Simulation summary

| Compound | Space group | Case | Theory | Remark | Result | experimental value |
|---|---|---|---|---|---|---|
| monoclinic calcium metavanadate | C2/m, #12 | uniaxial strain ∥ [010]: -1% | MS0 | doubtful | hole mass (harmonic mean over directions) 3.748 m_e | - |
| ZnSnAsP | I212121 | - | GLLB-SC | - | hole mass (harmonic mean over directions) 0.118 m_e | - |
| delafossite copper gallium oxide | - | - | r²SCAN | doubtful: two programs disagree under PBEsol | hole mass (harmonic mean over directions) 1.911 m_e | - |
| KInTe | Cmcm | - | MVS | - | hole mass (harmonic mean over directions) 0.180 m_e | - |
| monoclinic lithium orthoantimonate | C2/m, #12 | - | PBEsol | doubtful | hole mass (harmonic mean over directions) 2.350 m_e | - |
| triclinic C4H4I2 | P-1, #2 | - | r2SCAN+D3(BJ) | doubtful | hole mass (harmonic mean over directions) 2.806 m_e | - |
| hexagonal tungsten diselenide | P-6m2, #187 | under 8 GPa pressure | r²SCAN | - | hole mass (harmonic mean over directions) 1.028 m_e | WSe2 (monolayer, P63/mmc): hole mass 0.45 m_e (monolayer, temperature dependence of Shubnikov-de Haas oscillation amplitude) |
| Sr2Ca2SiGe | Imma | +3% biaxial strain in the (001) plane, other dimensions held | PBEsol | - | hole mass (harmonic mean over directions) 0.376 m_e; energy relative to the unstrained cell 10.86 meV/atom; mean in-plane stress, positive in tension 1.852 GPa | - |
| monoclinic Ba2Bi2O5 | P21/c, #14 | uniaxial strain ∥ [010]: +1.5% | r²SCAN | - | hole mass (harmonic mean over directions) 1.489 m_e; energy relative to the unstrained cell 0.962 meV/atom; uniaxial stress, positive in tension 1.107 GPa | - |
| cubic KVCl6 | F-43m, #216 | uniaxial strain ∥ [111]: -1% | r²SCAN | doubtful | hole mass (harmonic mean over directions) 1.593 m_e | - |
| orthorhombic InGa4AlP6 | Pmm2, #25 | uniaxial strain ∥ [001]: +2% | r²SCAN | - | hole mass (harmonic mean over directions) 0.253 m_e; energy relative to the unstrained cell 2.488 meV/atom; uniaxial stress, positive in tension 1.995 GPa | - |
| trigonal LiScPb2O6 | P-31m, #162 | - | PBEsol | doubtful | hole mass (harmonic mean over directions) 1.346 m_e | - |